rutile GeO2 [P42/mnm], at 6 GPa by DFT-PBEsol (remark: without LO-TO splitting) => highest zone-center phonon frequency 849 cm⁻¹ [expt.: GeO2 (rutile-type, P42/mnm) at ambient pressure: highest zone-centre phonon = 873 cm⁻¹ (300 K, micro-Raman spectroscopy)]
trigonal MgSiNSb [P3m1, no. 156], -1% uniaxial strain along [0001] by SevenNet-0+D3(BJ) (machine-learned potential) (remark: doubtful: it relaxed to a cell whose proportions differ from the given one's by over 8%; without LO-TO splitting) => highest zone-center phonon frequency 838 cm⁻¹
trigonal HfSSe [P3m1, no. 156], -3% biaxial strain in the (0001) plane by PBE+D3(BJ) (remark: without LO-TO splitting) => highest zone-center phonon frequency 324 cm⁻¹
MoSe2, sheet, +1% uniaxial strain along a shortest lattice vector, other dimensions held by PET-MAD-S 1.6 (machine-learned potential) (remark: without LO-TO splitting) => highest zone-center phonon frequency 349 cm⁻¹